How well do first-principles methods describe C6H5NO2S3 (P21/c)?

Volume. Calculations give 11.88 Å³/atom with r²SCAN+rVV10. Measurements give 12.37 Å³/atom (150 K, diffraction).